Simulation summary

lanthanum diiodide (space group P2_1/m) by r²SCAN+rVV10 -> atomic volume 41.3 Å3/atom; vs lab value: LaI2 (I4/mmm): volume 35.81 Å³/atom (diffraction)